Computed values

| compound | space group | case | theory | volume per atom [Å^3/atom] | expt. |
|---|---|---|---|---|---|
| W2NbCN2 | P3m1 | - | DFT-r2SCAN | 10.5 | - |
| Cu3Au-type HfIr$_{3}$ | - | - | DFT-r2SCAN | 15.3 | volume = 15.23 Å³/atom (diffraction) |
| hcp Sc | P63/mmc | at 6 GPa | DFT (LDA) | 20.7 | Sc (P63/mmc) at ambient pressure: volume = 24.81 Å³/atom (diffraction) |
| Nb$_{2}$AsP | #187 | - | DFT-PBE | 16.8 | - |
| γ-titanium monoaluminide | - | -1.5% equibiaxial strain in (001) | DFT-PBEsol | 15.5 | - |
| cristobalite-type BAsO4 | I-4 | at 10 GPa | DFT-PBEsol | 9.9 | BAsO4 (I-4) at ambient pressure: volume = 11.26 Å³/atom (diffraction) |
| TiTaNb2C4 | P4/mmm | - | MACE-MPA-0 (machine-learned potential) | 11.0 | - |
| ZrWC | P3m1 | - | DFT-PBEsol | 14.1 | - |
| Ga$_{2}$AlN$_{3}$ | #119 | - | DFT-PBE | 11.7 | - |
| PdB | #62 | - | DFT-PBEsol | 10.2 | - |
| Ta3NbP4 | C2 | - | DFT-PBE | 15.9 | - |
| YScAl2N4 | R-3m | - | DFT-PBEsol | 10.5 | - |
| rock-salt columbium carbide | #225 | -0.8% equibiaxial strain in (001) | DFT-PBEsol | 10.9 | unstrained NbC (Fm-3m): volume = 11.16 Å³/atom (diffraction) |
| MgZnO2 | P3m1 | - | DFT (LDA) | 11.3 | - |
| TaW$_{2}$ | #139 | - | PET-OMAD-S (machine-learned potential) | 16.3 | - |
| CaCd$_{2}$As$_{2}$ | #164 | - | DFT-PBEsol | 23.5 | volume = 23.99 Å³/atom (diffraction) |